First-principles data

[r2SCAN meta-GGA] monoclinic K2BF6(010) (space group Cm), film thickness 7.8 Å: E_surf = 0.21 J m⁻²
[HSE06 hybrid DFT] orthorhombic magnesium sesquicarbide (Mg2C3) (space group Pnnm): lattice constant a = 5.266 Å, unit-cell edge length b = 6.399 Å, unit cell dimension c = 3.720 Å [lab value: a = 5.279 Å (powder X-ray diffraction, on the paper's own axes)]
[HSE06 hybrid DFT] orthorhombic intermetallic PtNi5Al6 (space group Pmmm), neutral V_{Al} center (next to 6 Al and 8 Ni), 24-atom host supercell, chemical potentials taken from the elemental phases (remark: doubtful: it includes the strain energy of another functional's geometry): E_form = 2.98 eV
[GW (G0W0 from r2SCAN)] CsAlCl4 (space group Pnma), neutral Cl vacancy (site 1 of 3), 24-atom cell: computed energy of the lowest unoccupied state relative to the highest occupied state = 4.149 eV
[HISS+SOC] LiSi2As3 (space group Imm2): computed E_gap = 0.88 eV
[r2SCAN meta-GGA] tetragonal intermetallic IrIn6 (space group P4/mmm), Cu_{Ir} center, substituted fraction x = 1/4: lattice constant a = 4.568 Å, unit cell dimension c = 8.060 Å, average distance from the dopant site to its 8 nearest neighbors = 2.747 Å, relative change in volume per atom = -0.275 %
[MACE-MPA-0 (machine-learned potential)] Ta2WGe6 (space group C222): compression modulus = 179 GPa
[r2SCAN meta-GGA] orthorhombic intermetallic Sr2MgBi2(110) (space group Cmc21), film thickness 18.8 Å: computed smallest valence-to-conduction band gap at the same k-point = 0.752 eV
[HLE16] Mg4CdTe5 (space group R3m): electron effective mass m* = 0.27 mₑ
[SCAN] orthorhombic ordered Mg0.5Cd0.5S(100) (space group Pna21), film thickness 10.6 Å: IP = 6.47 eV
[DFT-LDA] InGa5AlSb7 (space group Cm), neutral Ga vacancy (site 3 of 5), 42-atom cell, from the pure elements (remark: doubtful: it includes the strain energy of another functional's geometry): E_form = 2.33 eV
[DFT (PBEsol)] rhombohedral WMoS2Te2 (space group R3m), N_{S} center (next to 3 Mo), substituted fraction x = 1/8 (remark: doubtful: the moment doesn't fit the electron count, so bands are partly filled on this k-mesh): total spin magnetic moment of the cell = 0.557 Bohr magnetons, largest single-site spin moment (m_max) = 0.126 Bohr magnetons